{"formula": "neighborite (sodium magnesium fluoride)", "experiment": "formation enthalpy = -1716 kJ/mol (298 K)", "xc": "r²SCAN", "formation energy [eV/atom]": -3.54}
{"formula": "scheelite-type barium tungstate", "xc": "HSE06, corrected for spin-orbit coupling", "calculated least direct gap [eV]": 6.42}
{"formula": "gamma-CuI", "sg": "F-43m", "experiment": "longitudinal speed of sound = 2.797 km/s (zincblende, single crystal, 300 K, Hill average of single-crystal constants, ultrasonic pulse), Debye temperature = 165 K (from elastic constants, from the elastic constants measured by Hanson et al.)", "xc": "rVV10", "longitudinal speed of sound [km/s]": 3.28, "transverse speed of sound [km/s]": 1.57, "Debye temperature [K]": 170}
{"formula": "Heusler Ru2MnSi", "xc": "HSE06", "spin moment of Mn [μB]": 3.69}
{"formula": "rock-salt PbSe", "sg": "Fm-3m", "experiment": "formation enthalpy = -102.9 kJ/mol (298 K)", "xc": "vdW-DF-cx", "formation energy [eV/atom]": -0.55}
{"formula": "HgF2", "sg": "Fm-3m", "experiment": "a = 5.55 Å (fluorite type (C1))", "xc": "AM05", "lattice constant a [Å]": 5.564}
{"formula": "fluorite-type SrCl2", "sg": "Fm-3m", "experiment": "zone-centre TO phonon = 141 cm⁻¹ (fluorite, F1u mode, infrared)", "xc": "BEEF-vdW", "TO phonon at Γ [cm⁻¹]": 122}
{"formula": "chalcopyrite zinc germanium arsenide", "sg": "I-42d", "xc": "HSE06+D3", "isotropic shear modulus [GPa]": 45.3, "isotropic Young's modulus [GPa]": 114, "isotropic Poisson's ratio": 0.254, "elastic constant C11 [GPa]": 118, "elastic constant C12 [GPa]": 55.7, "elastic constant C13 [GPa]": 57.2}
{"formula": "geikielite (magnesium titanate)", "xc": "HSE06+D3", "isotropic shear modulus [GPa]": 102, "isotropic Young's modulus [GPa]": 259, "isotropic Poisson's ratio": 0.276, "elastic constant C11 [GPa]": 369, "elastic constant C12 [GPa]": 159, "elastic constant C13 [GPa]": 100}
{"formula": "SiS2-type beryllium chloride", "experiment": "formation enthalpy = -494 kJ/mol (SiS2 type)", "xc": "r²SCAN", "formation energy [eV/atom]": -1.64}
{"formula": "zincblende mercury selenide", "sg": "F-43m", "experiment": "band gap = 0.0 eV (zero-gap material)", "xc": "HSEsol", "calculated band gap [eV]": 0.00}
{"formula": "MgCr2O4", "sg": "Fd-3m", "experiment": "a = 8.305 Å (spinel)", "xc": "rVV10", "lattice constant a [Å]": 8.413}
{"formula": "tetragonal platinum(II) sulfide", "experiment": "optical gap = 0.8 eV (tetragonal, B17, polycrystal)", "xc": "PBEsol", "calculated least direct gap [eV]": 0.50}
{"formula": "Ba9SrTi10O30", "sg": "P4", "xc": "revPBE+D3", "formation energy [eV/atom]": -3.10}
{"formula": "manganese metasilicate clinopyroxene", "experiment": "bulk modulus = 102 GPa (clinopyroxene P21/c)", "xc": "BEEF-vdW", "bulk modulus [GPa]": 73}
{"formula": "YGa2", "sg": "P6/mmm", "experiment": "a = 4.217, c = 4.111 Å (AlB2 type)", "xc": "LAK", "lattice constant a [Å]": 4.235, "lattice constant c [Å]": 4.168}
{"formula": "dichromium nitride (Cr2N)", "sg": "P-31m", "xc": "r2SCAN+rVV10", "spin moment of Cr [μB]": 1.94}
{"formula": "BaNd2ZnO5", "sg": "I4/mcm", "xc": "r²SCAN", "electronic permittivity": 4.42}
{"formula": "K3B6O10Br", "sg": "R3m", "xc": "LDA", "formation energy [eV/atom]": -2.64}
{"formula": "titanium aluminum carbide 312 (Ti3AlC2)", "sg": "P63/mmc", "experiment": "longitudinal speed of sound = 8.88 km/s (312 MAX phase), transverse speed of sound = 5.44 km/s (polycrystal, ultrasonic pulse-echo), Debye temperature = 758 K (polycrystal, from elastic constants, ultrasonic pulse-echo)", "xc": "OFR2", "longitudinal speed of sound [km/s]": 9.01, "transverse speed of sound [km/s]": 5.62, "Debye temperature [K]": 792}
{"formula": "Cs3Cu2I5", "sg": "Pnma", "experiment": "a = 10.147, b = 11.675, c = 14.386 Å (diffraction, on the paper's own axes)", "xc": "r2SCAN+D3", "lattice constant a [Å]": 10.150, "lattice constant b [Å]": 11.619, "lattice constant c [Å]": 14.224}
{"formula": "Ti2CS", "sg": "P63/mmc", "xc": "optB86b-vdW", "formation energy [eV/atom]": -1.39}
{"formula": "Rh2S3", "sg": "Pbcn", "case": "on the r2SCAN structure", "experiment": "band gap = 0.8 eV (300 K, thermal activation)", "xc": "PBE0", "calculated band gap [eV]": 1.81}
{"formula": "ammonium dihydrogen arsenate (NH6AsO4)", "sg": "I-42d", "experiment": "volume = 9.53 Å³/atom (diffraction)", "xc": "rev-vdW-DF2", "volume [Å³/atom]": 9.4}